According to PET-OMat-S (machine-learned potential), Al₄Cu₃Co (space group P3m1) has a lowest zone-centre optic mode frequency (negative when imaginary) of 49.16 1/cm.
At the r2SCAN level, Sn₃HfO₈ (space group Pmmm) (under an applied pressure of 6 GPa) shows an electron effective mass of 0.23 m_0.
According to HSE06@PBE, Ba₂CsAsCl₂ (space group P6̄m2) (uniaxially strained by +0.75% along [112̄0]) has a calculated lowest direct band-gap energy E_dir of 1.656 eV.
At the PBEsol level, rutile SnO₂ (space group P4₂/mnm) (uniaxially strained by +1.6% along [001]) shows an average volume per atom of 12.2 Å³ per atom. In the lab, unstrained SnO2 (P42/mnm) shows a volume of 11.92 Å³/atom (diffraction).
According to SCAN, Mo₂FeCsO₈ (space group P3̄m1) has a largest local spin magnetic moment μ_spin of 4.160 Bohr magnetons.
At the r2SCAN level, VNa₃O₄ (space group I4̄2m) (+2.4% biaxial strain parallel to (001)) (remark: without LO-TO splitting) shows an ω_max(Γ) of 832 1/cm.
According to revPBE, ScTaC2 (space group R-3m) has an enthalpy of formation of -0.77 eV atom⁻¹.
At the PET-OMAD-S (machine-learned potential) level, Zn₃MgS₃Se (space group R3m) (+1.5% strain along [11̄00], no Poisson relaxation) shows an elastic strain energy of 1.549 meV/atom and an axial stress under uniaxial loading (tensile positive) of 1.597 GPa.